trigonal AgRbSiBr6 (P312, no. 149) was studied in GGA-PBEsol, where its elastic modulus C33 equals 13.41 GPa and its elastic modulus C44 equals 5.35 GPa.
cubic Ru3HfC (Pm-3m, no. 221) (-0.8% equibiaxial strain in (110)) was studied in r²SCAN, where its theoretical density equals 12.39 g/cc, its mean distance to the closest neighbouring atom equals 2.186 angstrom, its minimum distance from Hf to its nearest neighbors equals 2.847 angstrom, its longest Hf bond length in the first coordination shell equals 2.886 angstrom and its lattice strain perpendicular to the (110) planes equals 0.556 %.
Nb2Rh (Fmmm) was studied in rev-vdW-DF2, where its density of electronic states g(E) within roughly 0.2 eV on either side of the Fermi level equals 1.003 states/eV per atom, its mean magnitude of the group velocity on the Fermi surface equals 4.357 10⁵ m/s, its Voigt–Reuss–Hill shear modulus equals 56.84 GPa, its modulus of elasticity (Hill average) equals 156.2 GPa, its Poisson's ratio (Hill) equals 0.374 and its longitudinal acoustic velocity (polycrystalline average) equals 5.423 km/s.
rhombohedral ordered Cd0.4Hg0.2Zn0.4Te (R3m, no. 160) (R3m ordering, 30% unlike pairs) was studied in r²SCAN, where its hole effective mass mh* harmonically averaged over directions equals 0.204 m0 and its relative energy taking the R3m atomic ordering with 20% unlike-species pairs as zero equals -0.386 meV per atom.
hexagonal Al2Au3La (P6/mmm, no. 191) was studied in vdW-DF-cx, where its elastic modulus C33 equals 189.0 GPa, its elastic modulus C44 equals 49.82 GPa, its Poisson's ratio (Hill) equals 0.326, its longitudinal acoustic velocity (polycrystalline average) equals 3.951 km/s, its S-wave velocity of the polycrystalline material equals 2.007 km/s and its elastic Debye temperature θD equals 246.5 K.
monoclinic PbSr2H8 (C2/m, no. 12) was studied in GGA-PBEsol, where its V/N equals 14.8 Å³/atom.
Within HSE, UNCl (P4/nmm) (remark: doubtful) is found to have a computed band gap of 0.68 eV.
monoclinic ZrS3 (P21/m, no. 11) (ε_[001] = -2.25%, uniaxial) was studied in SCAN+rVV10, where its hole effective mass mh* harmonically averaged over directions equals 0.947 m0. As measured, unstrained ZrS3 (P21/m) has a hole mass of 0.49 m_e (along a, nano-ARPES).
Ba2MgUO6 (Fm-3m) was studied in GGA-PBEsol, where its V/N equals 14.5 Å³/atom.
Ta5Al (Cmmm) (+1.5% uniaxial strain along [010]) was studied in GGA-PBEsol, where its V/N equals 17.4 Å³/atom.
Within PET-OMat-S (machine-learned potential), tetragonal Al4Co3Ag (P4/mmm, no. 123) is found to have a V/N of 12.8 Å³/atom.
Within r²SCAN+rVV10, monoclinic Sn2WS3Te2Se (Cm, no. 8) is found to have a computed band gap of 0.00 eV.
Within v2-sregTM, rhombohedral CuCoY2O6 (R-3, no. 148) is found to have a largest local spin magnetic moment μ_spin of 0.787 Bohr magnetons.
Within r²SCAN, rhombohedral Ca4N2HBr (R-3m, no. 166) is found to have a V/N of 18.2 Å³/atom.
tetragonal MnNi3La2Si4 (P-4m2, no. 115) was studied in GGA-PBEsol, where its minimum optical phonon frequency ω_min at the Γ point (imaginary modes negative) equals 102.5 cm-1.
monoclinic Zn4AuCdMg2 (Pm, no. 6) was studied in r²SCAN, where its E_form equals -0.10 eV atom⁻¹.
Within HSE, monoclinic AgYSe2 (C2/m, no. 12) is found to have a computed band gap of 2.66 eV.
Within MS-PBEl, Zr4Ti4CuAg3 (Cm) is found to have a density of electronic states g(E) within roughly 0.4 eV on either side of the Fermi level of 0.767 states/eV per atom.
Fe2CoPd9 (P4/mmm) was studied in PET-OMat-S (machine-learned potential), where its bulk modulus B0 equals 144 GPa.
Within HSE, hexagonal SnTi2 (P63/mmc, no. 194) is found to have an elastic modulus C44 of 61.75 GPa, a Poisson's ratio (Hill) of 0.262, a longitudinal acoustic velocity (polycrystalline average) of 5.839 km/s, a S-wave velocity of the polycrystalline material of 3.315 km/s and an elastic Debye temperature θD of 419.3 K.
orthorhombic Zn6NiIr (Pmm2, no. 25) was studied in r²SCAN, where its computed band gap equals 0.00 eV.
Within GGA-PBEsol, VSi2 (I4/mmm) is found to have a bulk modulus B0 of 185 GPa. In the lab, VSi2 (P6222) shows a bulk modulus of 167.2 GPa (single crystal, Hill average of measured single-crystal elastic constants).
Within PET-MAD-S 1.6 (machine-learned potential), hexagonal BaAs (P-6m2, no. 187) is found to have an E_form of -1.28 eV atom⁻¹.
Au5Sn (R32) (+3% biaxial strain in the (0001) plane) was studied in GGA-PBEsol, where its V/N equals 18.3 Å³/atom. Experimentally, unstrained Au5Sn (R32) has a volume of 17.88 Å³/atom (diffraction).
monoclinic AuPtO2 (P2/m, no. 10) (ε_[001] = -3%, uniaxial) was studied in SevenNet-0 (machine-learned potential), where its strain energy Es equals 3.706 meV per atom and its longitudinal stress in uniaxial tension (+) or compression (−) equals -2.491 GPa.
monoclinic ordered Mg0.25Cd0.25Zn0.5O (Pm, no. 6) (+1% equibiaxial strain in (010)) was studied in GGA-PBEsol, where its strain energy Es equals 1.260 meV per atom and its average in-plane normal stress (+ tensile, − compressive) equals 1.702 GPa.
hexagonal FeB2 (P6/mmm, no. 191) was studied in r²SCAN, where its density of electronic states g(E) within roughly 0.4 eV on either side of the Fermi level equals 0.613 states/eV per atom, its DOS spin polarization near EF equals -44.71 % and its largest local spin magnetic moment μ_spin equals 0.916 Bohr magnetons.
monoclinic FeZrLuGe2 (C2/m, no. 12) was studied in HSE, where its computed band gap equals 0.00 eV.
RuPd5 (C2/m) was studied in GGA-PBEsol, where its density of electronic states g(E) within roughly 0.2 eV on either side of the Fermi level equals 1.611 states/eV per atom.
trigonal CaNaSbCl6 (P312, no. 149) was studied in r²SCAN, where its V/N equals 27.9 Å³/atom.
Within r²SCAN, monoclinic Al3Ga2BAs6 (Cm, no. 8) (-1.2% equibiaxial strain in (010)) is found to have a conduction-band effective mass of 0.23 m0.
Pb2HgS3 (I4/mmm) was studied in SCAN, where its density of electronic states g(E) within roughly 0.2 eV on either side of the Fermi level equals 0.088 states/eV per atom.